[WC] Ag₂LiSbSe₄ [I4̄2m]: volume = 27 Å3/atom
[r²SCAN] dimanganese boride (Mn₂B) [I4/mcm], at 2 GPa: volume = 9 Å3/atom; vs lab value: Mn2B (I4/mcm) at ambient pressure: volume 9.29 Å³/atom (diffraction)